We ran PBE0 on SiGe (Ama2) (uniaxial strain ∥ [100]: +0.8%) and found that its calculated smallest direct gap is 1.698 eV. We ran MACE-MPA-0 (machine-learned potential) on B2 nickel monoaluminide (at 3 GPa) and found that its volume is 11.8 Å³/atom. Measurements on NiAl (Pm-3m) at ambient pressure find a volume of 11.96 Å³/atom (diffraction). When Nb₃WPd₄Si₄ (Pm) is calculated with MACE-MPA-0 (machine-learned potential), the lowest optical phonon at the zone centre (negative if imaginary) is 79.62 cm⁻¹. We ran r2SCAN on PbCdSe₂ (R-3m) (+1.5% isotropic strain within the (0001) plane) and found that its strain normal to the (0001) plane is -1.473 %. When cadmium metastannate (CdSnO₃) (C2/m) ((001) biaxial strain, ε∥ = +2%, ε⊥ = 0) is calculated with LDA, the mean distance to the nearest neighbour is 2.052 Å, the shortest distance from O to its first shell of neighbours is 1.975 Å and the longest distance from O to its first shell of neighbours is 2.231 Å. When Ti₉Nb (P-6m2) (uniaxial strain ∥ [0001]: +3%) is calculated with r2SCAN, the volume is 17.6 Å³/atom. We ran PET-OMAD-S (machine-learned potential) on RbLiH₂ (P4/mmm) and found that its volume is 18.9 Å³/atom. We ran PBE on Ba₂AgSb (Fm-3m) (under +2.25% shear between [110] and [001]) and found that its mean distance to the nearest neighbour is 3.583 Å, its shortest distance from Sb to its first shell of neighbours is 3.592 Å and its longest distance from Sb to its first shell of neighbours is 3.658 Å. When CaPbTi₂O₅S (Amm2) is calculated with HSE06, the calculated smallest direct gap is 3.045 eV. We ran PBE on tetragonal perovskite strontium hafnate (-1.6% isotropic strain within the (001) plane) and found that its lattice constant a is 5.686 Å, its lattice constant c is 8.397 Å, its density is 7.684 g/cm³, its mean distance to the nearest neighbour is 2.179 Å, its shortest distance from O to its first shell of neighbours is 2.063 Å and its longest distance from O to its first shell of neighbours is 2.099 Å. When unstrained SrHfO3 (perovskite) is measured, the density is 7.74 g/cm³ (from unit-cell volume). When ScInN₂ (P3m1) is calculated with LDA, the elastic constant C33 is 159.9 GPa, the elastic constant C44 is 50.07 GPa, the Poisson's ratio (Hill average) is 0.355, the longitudinal speed of sound in a polycrystal is 6.247 km/s, the transverse speed of sound in a polycrystal is 2.964 km/s and the elastic Debye temperature is 408.0 K. We ran r2SCAN on C40 tantalum disilicide (P6₄22) (uniaxial strain ∥ [1-100]: +3%) and found that its lattice constant a is 4.885 Å, its lattice constant c is 6.528 Å, its density is 8.910 g/cm³, its mean distance to the nearest neighbour is 2.566 Å, its shortest distance from Ta to its first shell of neighbours is 2.599 Å and its longest distance from Ta to its first shell of neighbours is 2.925 Å. In the lab, unstrained TaSi2 (P6222) shows a density of 9.1 g/cm³ (ceramic, 298 K). In the lab, unstrained TaSi2 (hexagonal, P6222) shows a = 4.784, c = 6.57 Å. We ran LDA on CoNiB (Fmmm) (remark: doubtful: it includes the strain energy of another functional's geometry) and found that its formation energy is -0.31 eV/atom. We ran LAK on a freestanding sheet of molybdenum disulfide (MoS₂) (ε_biax = +2% in plane) and found that its ionization potential is 5.98 eV. When CrFeB8 (C2/m) is calculated with PW91, the density of states within about 0.2 eV of the Fermi level is 0.116 states/eV per atom. When BaHfSbBi (R3m) is calculated with PBE, the volume is 33.6 Å³/atom.